DFT results

At the r2SCAN level, AuAlS2 [P63/mmc] shows a modulus of rigidity (G) of 33.7 GPa, an elastic modulus of 89.7 GPa, a Poisson's ratio ν of 0.33, a theoretical density of 6.17 g/cm3, a bulk modulus (K) of 78.2 GPa and a universal anisotropy factor AU of 4.4.
At the r2SCAN level, Sc₄NiCu₂Zn [R3̄m] shows a modulus of rigidity (G) of 46.4 GPa, an elastic modulus of 120 GPa, a Poisson's ratio ν of 0.29, a theoretical density of 5.27 g/cm3, a bulk modulus (K) of 96.3 GPa and a universal anisotropy factor AU of 0.21.
At the r2SCAN+rVV10 level, C₁₄H₈Br₂ [P2₁] shows a modulus of rigidity (G) of 5.5 GPa, an elastic modulus of 14.4 GPa, a Poisson's ratio ν of 0.31, a theoretical density of 2.08 g/cm3, a bulk modulus (K) of 12.2 GPa and a universal anisotropy factor AU of 2.0.
At the r2SCAN+rVV10 level, mercury(II) oxide [P3₂21] shows a modulus of rigidity (G) of 16.5 GPa, an elastic modulus of 44.4 GPa, a Poisson's ratio ν of 0.34, a theoretical density of 11.2 g/cm3, a bulk modulus (K) of 46.2 GPa and a universal anisotropy factor AU of 0.56. In the lab, it shows a density of 11.14 g/cm³ (trigonal). In the lab, HgO (Pnma) shows a bulk modulus of 44 GPa (powder, high-pressure X-ray diffraction).
According to r2SCAN, TlBa₂(OH)₇ [C2/c] has a modulus of rigidity (G) of 16.4 GPa, an elastic modulus of 43.8 GPa, a Poisson's ratio ν of 0.33, a theoretical density of 4.89 g/cm3, a bulk modulus (K) of 43.5 GPa and a universal anisotropy factor AU of 0.91.
At the r2SCAN level, ZnPtF6 [R-3] shows a modulus of rigidity (G) of 27.0 GPa, an elastic modulus of 66.7 GPa, a Poisson's ratio ν of 0.23, a theoretical density of 6.32 g/cm3, a bulk modulus (K) of 38.7 GPa and a universal anisotropy factor AU of 2.6. When it is measured, the density is 6.31 g/cm³ (LiSbF6 type, powder).
At the r2SCAN level, BaCu4Sn2 [I4/mcm] shows a modulus of rigidity (G) of 36.1 GPa, an elastic modulus of 93.8 GPa, a Poisson's ratio ν of 0.30, a theoretical density of 7.71 g/cm3, a bulk modulus (K) of 77.4 GPa and a universal anisotropy factor AU of 0.81.
At the r2SCAN level, Sr₂Ni₃CuGe₄ [P4̄m2] shows a modulus of rigidity (G) of 44.6 GPa, an elastic modulus of 115 GPa, a Poisson's ratio ν of 0.29, a theoretical density of 6.70 g/cm3, a bulk modulus (K) of 92.1 GPa and a universal anisotropy factor AU of 0.46.